First-principles data

GaAl3N4 in P-43m / HSE06 / calculated largest eigenvalue gap in the neighborhood of the Fermi level: 4.642 eV / calculated E_LUMO − E_HOMO: 4.642 eV; vs experiment: GaAl3N4 (alloy, P63mc): band gap 5.2 eV (film, doped, 295 K, photoluminescence)
rock-salt LiF, neutral fluorine vacancy, 54-atom simulation cell, Li-rich chemical potentials / PET-OMat-S (machine-learned potential) / energy of formation: -0.40 eV
rock-salt PbTe in Fm-3m, (001) surface, 19.7 Å film / LDA / calculated minimum direct band gap: 0.973 eV; vs experiment: bulk PbTe (rocksalt, Fm-3m): smallest direct gap 0.32 eV (300 K, direct)
BiSb3S4Br4 in Pm / PET-OMat-S+D3(BJ) (machine-learned potential) / formation enthalpy: -0.68 eV/atom
Ca3Au in Pnma, (010) surface, 9.7 Å film / PBEsol (remark: doubtful) / density of electronic states g(E) within roughly 0.2 eV on either side of the Fermi level: 0.889 states/eV per atom
hexagonal Y2O2S in P-3m1, (11-20) surface, 5.7 Å film / PBE / EA: 2.16 eV
(110)-oriented CsCl-type GaCo surface, film thickness 8.2 Å / PBE / E_vac − EF: 4.83 eV
TiSnSe4, Sb substituting for Sn in a sheet, 16.7% Sb / PBEsol / z_max − z_min of the atomic positions: 3.293 Å / average distance from the dopant site to its 6 nearest neighbors: 2.717 Å / relative change in area per atom: 0.403 %
orthorhombic MgSiN2 in Pna21, (100) surface, 13.3 Å film / PBE / EA: 2.57 eV
BiSbSTe2 in R3m, 2D slab, 2-layer / optB88-vdW (remark: doubtful) / EA: 4.15 eV
HgSb4 in P2_1/c / PBEsol / calculated E_gap: 0.23 eV
hexagonal Pt2Si / PBE / density of electronic states g(E) within roughly 0.4 eV on either side of the Fermi level: 0.204 states/eV per atom